{"compound": "monoclinic CoGe", "system": "(001) in-plane biaxial strain of +1.5%", "method": "DFT (PBE)", "calculated electronic band gap [eV]": 0.0, "lab value": "unstrained CoGe (P213): band gap = 0 eV (metallic, no gap)"}
{"compound": "ordered CsAuBr₂.₅Cl₀.₅", "space_group": "Fmm2", "system": "(001) in-plane biaxial strain of -1.5%", "method": "PBE+D3(BJ)", "calculated electronic band gap [eV]": 0.6}
{"compound": "pyrochlore La₂Ti₂O₇", "system": "(001) in-plane biaxial strain of +2%", "method": "DFT (PBE)", "orientationally averaged effective hole mass (harmonic average) [m₀]": 0.662, "energy relative to the unstrained structure [meV atom⁻¹]": 9.046, "average in-plane stress (σ_xx + σ_yy)/2 (tensile > 0) [GPa]": 5.640}
{"compound": "Nb₂O₅", "space_group": "Pmm2", "system": "(010) in-plane biaxial strain of -0.8%", "method": "DFT (PBEsol)", "longest O–X distance (X = first-shell neighbor) [Å]": 2.128, "out-of-plane strain normal to (010) [%]": 0.518}
{"compound": "PbB₂GeO₆", "space_group": "R3̄", "system": "(0001) in-plane biaxial strain of +1.5%", "method": "DFT (PBE)", "cell volume per atom [Å³/atom]": 12}
{"compound": "ScCdInO₄", "space_group": "R3m", "system": "(0001) in-plane biaxial strain of +2.4%", "method": "DFT (PBEsol)", "out-of-plane strain normal to (0001) [%]": -2.029}
{"compound": "Sc2GeSiO7", "space_group": "Cm", "method": "mBJ", "calculated minimum vertical band gap [eV]": 5.826}
{"compound": "ordered Ba₀.₅Sr₀.₅Zr₀.₅Hf₀.₅O₃", "space_group": "F4̄3m", "method": "MACE-MPA-0 (machine-learned potential)", "cell volume per atom [Å³/atom]": 15}
{"compound": "NbTi3C4", "space_group": "Pmmm", "system": "+2.4% biaxial strain in the (001) plane", "method": "PET-OMAD-S (machine-learned potential)", "energy relative to the unstrained structure [meV atom⁻¹]": 17.48, "average in-plane stress (σ_xx + σ_yy)/2 (tensile > 0) [GPa]": 11.21}
{"compound": "2H delafossite AgAlO₂", "system": "(0001) in-plane biaxial strain of +1.5%", "method": "DFT (PBEsol)", "remark": "without LO-TO splitting", "ω_max(Γ) [cm⁻¹]": 763, "lab value": "unstrained AgAlO2 (3-layer polytype, R-3m): highest zone-centre phonon = 711 cm⁻¹ (powder, Raman)"}
{"compound": "Cu3Au-type MnNi₃", "system": "(111) in-plane biaxial strain of -0.5%", "method": "DFT (PBEsol)", "unit cell dimension a [Å]": 3.496, "ρ_calc [g/cm3]": 8.979, "average nearest-neighbor distance ⟨d_NN⟩ [Å]": 2.466, "smallest first-neighbour distance of nickel [Å]": 2.466, "longest Ni–X distance (X = first-shell neighbor) [Å]": 2.478, "out-of-plane strain normal to (111) [%]": 0.258, "lab value": "unstrained MnNi3 (Pm-3m): a = 3.59 Å (295 K)"}
{"compound": "TiBr₂", "system": "atomically thin sheet, +2.4% uniaxial strain along the shortest lattice vector", "method": "PBEsol+SOC", "E_vac − E_VBM [eV]": 4.4}
{"compound": "willemite-II Si₃N₄", "system": "[111] axis strained uniaxially by +2.4%", "method": "DFT (PBE)", "remark": "doubtful", "m_e* [m₀]": 0.77, "lab value": "Si3N4 (amorphous): electron mass = 0.5 m_e (film, approximate value)"}
{"compound": "TaSi2", "space_group": "P6/mmm", "method": "DFT (PBEsol)", "ρ_calc [g/cm3]": 9.103, "average nearest-neighbor distance ⟨d_NN⟩ [Å]": 2.554, "unit cell dimension a [Å]": 4.358, "c lattice constant [Å]": 2.630, "shortest Ta nearest-neighbor distance [Å]": 2.630, "lab value": "TaSi2 (C40, P6222): density = 9.1 g/cm³"}
{"compound": "MoSe₂", "system": "atomically thin sheet", "method": "DFT (PBEsol)", "E_vac − E_CBM [eV]": 3.8}
{"compound": "Na₄SnS₄", "space_group": "P4̄2₁c", "method": "DFT-LDA", "m_e* [m₀]": 0.28}
{"compound": "Ba₃Ti₂SnO₉", "space_group": "Cmm2", "method": "RPBE", "m_e* [m₀]": 1.31}
{"compound": "BiAl3O6", "space_group": "Pm", "method": "MACE-MPA-0 (machine-learned potential)", "cell volume per atom [Å³/atom]": 12}
{"compound": "fluorite-type CoSi₂", "space_group": "Fm3̄m", "system": "biaxially strained by -4.5% in the (001) plane, cell otherwise fixed", "method": "PET-OMat-S (machine-learned potential)", "remark": "without LO-TO splitting", "ω_max(Γ) [cm⁻¹]": 395}
{"compound": "Cu2NiAl", "space_group": "F-43m", "method": "DFT (PBE)", "density of electronic states g(E) within roughly 0.2 eV on either side of the Fermi level [states/eV per atom]": 0.410, "average Fermi velocity [10⁵ m/s]": 8.010, "arithmetic mean of the Voigt and Reuss shear moduli [GPa]": 35.98, "Hill-averaged Young's modulus [GPa]": 99.91, "elastic stiffness constant C11 [GPa]": 151.9, "elastic stiffness constant C12 [GPa]": 147.9}
{"compound": "siderite (FeCO₃)", "system": "+3% axial strain along [11̄00] at fixed cross-section", "method": "DFT (PBEsol)", "net magnetization [μB/atom]": 0.8}
{"compound": "GeInSbTe4", "system": "sheet", "method": "DFT (PBE)", "remark": "doubtful", "E_vac − E_VBM [eV]": 5.3}
{"compound": "Ag₄CuAuIn₂", "space_group": "Pmm2", "method": "DFT (PBE)", "lowest ω_opt(Γ) (< 0 if imaginary) [cm⁻¹]": 53.00}
{"compound": "ScCuZn", "space_group": "Cmcm", "method": "DFT (PBEsol)", "Θ_D (elastic) [K]": 354.4}
{"compound": "ordered Al₀.₅Ga₁.₅O₃", "space_group": "Cm", "system": "(001) in-plane biaxial strain of -0.75%", "method": "DFT-LDA", "calculated minimum vertical band gap [eV]": 2.798, "lab value": "Al0.5Ga1.5O3 (alloy, monoclinic beta, C2/m): band gap = 5.15 eV (film, XPS energy loss onset)"}
{"compound": "MoGe", "space_group": "P2₁3", "system": "at the lattice parameters of RuGe", "method": "PET-OMat-S (machine-learned potential)", "lowest ω_opt(Γ) (< 0 if imaginary) [cm⁻¹]": 120.6}
{"compound": "ordered Mg₀.₂₅Cd₀.₇₅S₀.₅Te₀.₅", "space_group": "P3m1", "method": "PBE0", "calculated minimum vertical band gap [eV]": 1.745}
{"compound": "NbP", "space_group": "I41md", "system": "-3% biaxial strain in the (110) plane", "method": "RPBE", "remark": "doubtful: so small a gap may close between the k-points", "calculated electronic band gap [eV]": 0.0, "lab value": "unstrained NbP (I41md): band gap = 0 eV (a metal, no gap)"}
{"compound": "Zr₃O", "space_group": "R32", "system": "[112̄0] axis strained uniaxially by -1%", "method": "DFT-LDA", "calculated electronic band gap [eV]": 0.0}
{"compound": "LiGeTaO₅", "space_group": "C2/c", "system": "[010] axis strained uniaxially by -1.2%", "method": "DFT (PBEsol)", "calculated minimum vertical band gap [eV]": 3.794}
{"compound": "ordered Na₀.₅Li₂.₅Bi", "space_group": "P3m1", "system": "at the lattice parameters of NaLi₅Sb₂", "method": "DFT (PBEsol)", "bulk modulus K [GPa]": 31}
{"compound": "rock-salt ScP", "space_group": "Fm3̄m", "method": "DFT (PBE)", "cell volume per atom [Å³/atom]": 19, "lab value": "volume = 18.74 Å³/atom (diffraction)"}